{"formula": "Rb4ZnPAs", "sg": "R3m", "xc": "HSE06@PBE", "calculated Eg (direct) [eV]": 1.424}
{"formula": "yttrium disilicate (Y2Si2O7)", "sg": "P21/m", "xc": "r2SCAN+D3(BJ)", "calculated Eg (direct) [eV]": 6.142}
{"formula": "Ba2H3NSe6", "sg": "P-62m", "xc": "HSE06@PBE", "calculated Eg (direct) [eV]": 1.346}
{"formula": "HfSnO4", "sg": "P21212", "xc": "LDA", "remark": "doubtful: it relaxed to a cell whose proportions differ from the given one's by over 8%", "calculated Eg (direct) [eV]": 2.714}
{"formula": "YScInN3", "sg": "I4mm", "case": "-2% isotropic strain within the (100) plane", "xc": "rev-vdW-DF2", "calculated Eg (direct) [eV]": 0.542}
{"formula": "CdHgBr4", "sg": "P-4m2", "xc": "LDA", "calculated Eg (direct) [eV]": 1.453}
{"formula": "BiScO3", "sg": "P3m1", "xc": "GW (G0W0 from PBE)", "calculated Eg (direct) [eV]": 1.729}
{"formula": "Y2Sc2InGa2N7", "sg": "Imm2", "xc": "HSE06", "calculated Eg (direct) [eV]": 2.292}
{"formula": "In2Al2PAs3", "sg": "R3m", "xc": "PBE+D3(BJ)", "calculated Eg (direct) [eV]": 0.808}
{"formula": "TiSn2PtSe8", "sg": "C2/m", "case": "at the lattice parameters of ZrSn2PtSe8", "xc": "rSCAN", "calculated Eg (direct) [eV]": 0.373}
{"formula": "ordered MoSe1.5Te0.5", "sg": "P3m1", "case": "(0001) plane strained biaxially by -3%, remaining dimensions unchanged", "xc": "GW (G0W0 from PBE)", "remark": "doubtful", "calculated Eg (direct) [eV]": 0.828, "lab value": "MoSe1.5Te0.5 (alloy, P63/mmc): optical gap 1.42 eV (1 layer, photoluminescence peak)"}
{"formula": "Li3NbS4", "sg": "P-43m", "case": "at the lattice parameters of Li3CrS4", "xc": "HSEsol", "calculated Eg (direct) [eV]": 4.016}
{"formula": "NaGaP2S7", "sg": "C2", "xc": "HSE06", "calculated Eg (direct) [eV]": 3.103}
{"formula": "CuPt-ordered In0.5Al0.5P", "sg": "R3m", "xc": "GW (G0W0 from PBEsol)", "calculated Eg (direct) [eV]": 2.334, "lab value": "In0.5Al0.5P (alloy, F-43m): smallest direct gap 2.69 eV (film, 5 K)"}
{"formula": "LaCuOS", "sg": "P4/nmm", "case": "+1% biaxial strain in the (001) plane", "xc": "HSE06", "calculated Eg (direct) [eV]": 2.878, "lab value": "unstrained LaCuOS (P4/nmm): band gap 3.1 eV"}
{"formula": "Mg2ZnO3", "sg": "P-3m1", "xc": "LDA", "calculated Eg (direct) [eV]": 3.433}
{"formula": "B2AsSb", "sg": "R3m", "case": "[0001] axis strained uniaxially by +1%", "xc": "HSEsol", "calculated Eg (direct) [eV]": 2.296}
{"formula": "SnSSe", "case": "isolated sheet, in-plane uniaxial ε = +0.75%, ⊥ shortest lattice translation", "xc": "HSE06@PBE", "calculated Eg (direct) [eV]": 1.601}
{"formula": "aragonite-type lead carbonate", "case": "+1% isotropic strain within the (001) plane", "xc": "HSE06@PBE", "calculated Eg (direct) [eV]": 4.900, "lab value": "unstrained PbCO3 (Pnma): band gap 4.4 eV"}
{"formula": "ε-indium monoselenide", "case": "+1.5% isotropic strain within the (0001) plane", "xc": "HSE03", "calculated Eg (direct) [eV]": 0.601, "lab value": "unstrained InSe (P-6m2): band gap 1.31 eV (4 K, near-band-edge photoluminescence peak)"}
{"formula": "Rb2BiCuCl6", "sg": "Fm-3m", "xc": "LDA", "calculated Eg (direct) [eV]": 1.831}
{"formula": "InTe", "sg": "P-6m2", "xc": "HSE06@PBE", "calculated Eg (direct) [eV]": 0.729, "lab value": "InTe (tetragonal TlSe-type, I4/mcm): band gap 0.4 eV (77 K, scanning tunnelling spectroscopy)"}
{"formula": "ordered In0.25Ga0.25Al0.5N", "sg": "P-42m", "xc": "GW (G0W0 from PBE)", "calculated Eg (direct) [eV]": 2.663}
{"formula": "HfSi3O8", "sg": "C2", "case": "[001] axis strained uniaxially by -0.8%", "xc": "PBE", "calculated Eg (direct) [eV]": 5.135}
{"formula": "ordered LiTa0.5Nb0.5O3", "sg": "C2", "xc": "HSE06@PBE", "calculated Eg (direct) [eV]": 5.759}
{"formula": "ordered In0.25Al0.75N", "sg": "Cm", "case": "[001] axis strained uniaxially by -1%", "xc": "HSE06@PBE", "calculated Eg (direct) [eV]": 3.527}
{"formula": "wurtzite InP", "sg": "P63mc", "xc": "HSE06", "calculated Eg (direct) [eV]": 1.112, "lab value": "InP (P63mc): band gap 1.42 eV (nanostructure, 300 K, photoluminescence)"}
{"formula": "BiSbSe2Te", "case": "sheet, +1% biaxial strain in its plane", "xc": "HSE06@PBE", "calculated Eg (direct) [eV]": 1.609}
{"formula": "ordered Hf0.5Zr0.5SnSe4", "sg": "C2", "xc": "HSE06@PBE", "remark": "doubtful: the step to a band edge, which was taken from another method's bands, may not hold here", "calculated Eg (direct) [eV]": 1.740}
{"formula": "BaTiO2S", "sg": "Pm", "case": "[010] axis strained uniaxially by -0.8%", "xc": "LDA", "calculated Eg (direct) [eV]": 1.575}
{"formula": "ordered Mg0.5Cd0.5Sn0.5Ge0.5O3", "sg": "R3", "xc": "PBE0@PBE", "calculated Eg (direct) [eV]": 4.003}
{"formula": "NaS", "sg": "P-62m", "case": "at 6 GPa", "xc": "PBE", "calculated Eg (direct) [eV]": 1.789}